First-principles data

Within DFT (r2SCAN), Pd7SnGe2 (I4/mmm) is found to have a heat of formation of -0.50 eV per atom.
Within DFT (LDA), Sc3Zn7Ga2 (C2/m) (remark: doubtful: it includes the strain energy of another functional's geometry) is found to have a heat of formation of -0.33 eV per atom.
Within DFT-PBEsol, K5HBr4 (I4/mmm) is found to have a heat of formation of -1.50 eV per atom.
AgZnPS3O (P1) was studied in hybrid DFT (HSE06), where its heat of formation equals -0.78 eV per atom.
Within rev-vdW-DF2, Ag4Ga4Se7S (P1) (remark: doubtful: it includes the strain energy of another functional's geometry) is found to have a heat of formation of -0.42 eV per atom.
Within hybrid DFT (HSE06), Y4Ir3Au (P4/mmm) is found to have a heat of formation of -0.91 eV per atom.
Within hybrid DFT (HSE06), Nb4AuAlC2 (P-6m2) (remark: doubtful: it includes the strain energy of another functional's geometry) is found to have a heat of formation of -0.60 eV per atom.
Within optB86b-vdW, YScAu2Ga2 (P-3m1) (remark: doubtful: it includes the strain energy of another functional's geometry) is found to have a heat of formation of -0.81 eV per atom.
Sr2Pt3Zn6 (P-62m) was studied in SG4 (remark: doubtful: it includes the strain energy of another functional's geometry), where its heat of formation equals -0.40 eV per atom.
Within DFT (r2SCAN), K2LiAgTiS4 (P1) is found to have a heat of formation of -1.25 eV per atom.
RuCo2Cu4Au2 (Immm) was studied in hybrid DFT (HSE06) (remark: doubtful: it includes the strain energy of another functional's geometry), where its heat of formation equals 0.06 eV per atom.
CaAgF3 (R3c) was studied in hybrid DFT (HSE06), where its heat of formation equals -2.84 eV per atom.
Cd2Zn2Se3Te (C2) was studied in DFT (r2SCAN), where its heat of formation equals -0.73 eV per atom.
Within DFT (r2SCAN), BaTeSe (Imm2) is found to have a heat of formation of -1.49 eV per atom.
Within DFT (r2SCAN), Hf2ZrW3N6 (P3) is found to have a heat of formation of -1.18 eV per atom.
Within hybrid DFT (HSE06), SrCa3Pt2Cu2Al8 (Cm) is found to have a heat of formation of -0.62 eV per atom.
Within r2SCAN+SOC, Ba2Cd (I4/mmm) is found to have a heat of formation of -0.26 eV per atom.
Pd2In (C2/m) was studied in BLYP (remark: doubtful: it includes the strain energy of another functional's geometry), where its heat of formation equals -0.34 eV per atom. Measurements on Pd2In (Pnma) find a formation enthalpy of -181.2 kJ/mol (powder, 320 K, liquid-tin solution calorimetry).
An isolated sheet of AlSiTe (R-3m) (1 layer) was studied in DFT (LDA) (remark: doubtful: it includes the strain energy of another functional's geometry), where its heat of formation equals -0.20 eV per atom.
W6PtAl (Pm-3) was studied in vdW-DF (remark: doubtful: it includes the strain energy of another functional's geometry), where its heat of formation equals 0.00 eV per atom.
Within PET-MAD-S 1.6 (machine-learned potential), HfSnS4 (Imma) is found to have a heat of formation of -1.14 eV per atom.
Within rVV10, Hf2Ti2P5 (C2/m) is found to have a heat of formation of -0.93 eV per atom.
ThSi2-type yttrium disilicide (I41/amd) was studied in DFT (r2SCAN), where its heat of formation equals -0.58 eV per atom.
Within DFT-PBEsol, RhPt2Bi4 (C2/m) is found to have a heat of formation of -0.23 eV per atom.
Within DFT-PBEsol, TaNi2Al5 (I4/mmm) is found to have a heat of formation of -0.47 eV per atom.
Ca6Cu2Au (P-31m) was studied in OFR2 (remark: doubtful: it includes the strain energy of another functional's geometry), where its heat of formation equals -0.15 eV per atom.
Within DFT (LDA), Zr3S2Te4 (R3) (remark: doubtful: it includes the strain energy of another functional's geometry) is found to have a heat of formation of -1.13 eV per atom.
Within PET-OMAD-S+D3(BJ) (machine-learned potential), Zn5In2Te4Se4 (C2) is found to have a heat of formation of -0.40 eV per atom.
LaRhGe (P63/mmc) was studied in MACE-MPA-0 (machine-learned potential), where its heat of formation equals -0.89 eV per atom.
Within DFT-PBEsol, Sn4SeSTe2 (Pm) is found to have a heat of formation of -0.33 eV per atom.
Hf4CN3 (P4/mmm) was studied in r2SCAN+D3(BJ)+SOC (remark: doubtful: it includes the strain energy of another functional's geometry), where its heat of formation equals -1.79 eV per atom.
Within DFT (r2SCAN), InGa2P3 (C2) is found to have a heat of formation of -0.46 eV per atom.